Crystal	Space group	System	Method	Remark	top zone-centre optical mode [cm^-1]	expt.
Ti3N	P6322	-	WC	without LO-TO splitting	600	-
CdFr2H4	I4/mmm	+1.8% shear deformation between [001] and [110]	HISS	without LO-TO splitting	1115	-
Pt2S3Te	P3m1	+3% (0001) biaxial strain, out-of-plane dimension fixed	rVV10	without LO-TO splitting	286	-
AgCaGeSi2	I4mm	-	DFT (PBEsol)	without LO-TO splitting	293	-
Pd5Ti3	P4/mmm	-	DFT (PBEsol)	without LO-TO splitting	267	-
CuNa2As	Cmcm	-2% uniaxial deformation along [001]	r2SCAN meta-GGA	without LO-TO splitting	299	-
BaO4	P2/m	-	DFT-LDA	without LO-TO splitting	1217	-
Ru2Cu3	I4/mmm	-	HSE06 hybrid DFT	without LO-TO splitting	233	-
V3TiC2	P3m1	-	HSE06 hybrid DFT	without LO-TO splitting	681	-
Fe2Co3Ge	P-3m1	-	r2SCAN meta-GGA	without LO-TO splitting	269	-
hexagonal cadmium telluride	-	+1% uniaxial deformation along [0001]	bond-order (force field)	without LO-TO splitting	184	unstrained CdTe (F-43m): highest zone-centre phonon 141 cm⁻¹ (Raman scattering)
Ti2TaNi	P4/mmm	on the lattice of Ti2MoNi	r2SCAN meta-GGA	without LO-TO splitting	299	-
Zn4W2Ti5Hf	I4/mmm	-	DFT (PBEsol)	without LO-TO splitting	282	-
Hf2N2S	I4/mmm	-	SG4	without LO-TO splitting	666	-
Re3N	P-6m2	-	HSE06 hybrid DFT	without LO-TO splitting	557	-
GeSe2O6	P21/c	+0.5% biaxial strain in the (100) plane	DFT (PBEsol)	without LO-TO splitting	814	-
W2Y2S9	P-1	-	DFT (PBEsol)	without LO-TO splitting	474	-
Nb3Rh	Pm-3n	+2% biaxial strain in the (111) plane	MACE-MPA-0 (machine-learned potential)	without LO-TO splitting	237	-
GaCoMn2	F-43m	+2.4% (111) biaxial strain, out-of-plane dimension fixed	DFT (PBEsol)	doubtful; without LO-TO splitting	280	-
HfSeH2	R3m	(0001) biaxial strain, ε = -0.75%	r2SCAN meta-GGA	without LO-TO splitting	1431	-
ZnCdMg2Se4	P-42m	with the lattice vectors of Mg2CdZnS4	r2SCAN+D3(BJ)-ATM	without LO-TO splitting	375	-
CdLi2Cl2Br2	Cmmm	-	r2SCAN meta-GGA	without LO-TO splitting	299	-
VHfSe4	P2/m	-	vdW-DF2	without LO-TO splitting	212	-
B2 RuAl	Pm-3m	+1.5% biaxial strain in the (110) plane, other dimensions held	PET-MAD-S 1.6 (machine-learned potential)	without LO-TO splitting	310	-
anatase (titanium dioxide)	-	-	DFT (PBEsol)	without LO-TO splitting	621	highest zone-centre phonon 639 cm⁻¹ (anatase, powder, Raman)
Zn4PbS2Se3	R3m	-	r2SCAN meta-GGA	without LO-TO splitting	331	-
PbSn2SSeTe	I4mm	-	r2SCAN meta-GGA	without LO-TO splitting	195	-
PbZn2O4	Fd-3m	-	r2SCAN meta-GGA	without LO-TO splitting	620	-
Rb2PdAsP	P21/m	+2.4% biaxial strain in the (001) plane, other dimensions held	DFT (PBEsol)	without LO-TO splitting	397	-
CdAgNaGeSe4	I-4	-0.5% uniaxial deformation along [100]	r2SCAN meta-GGA	without LO-TO splitting	273	-
PdLaSi	I41md	+1.5% uniaxial deformation along [110]	r2SCAN meta-GGA	without LO-TO splitting	304	-
CdGePSb	I212121	-	PET-OMat-S+D3(BJ) (machine-learned potential)	without LO-TO splitting	332	-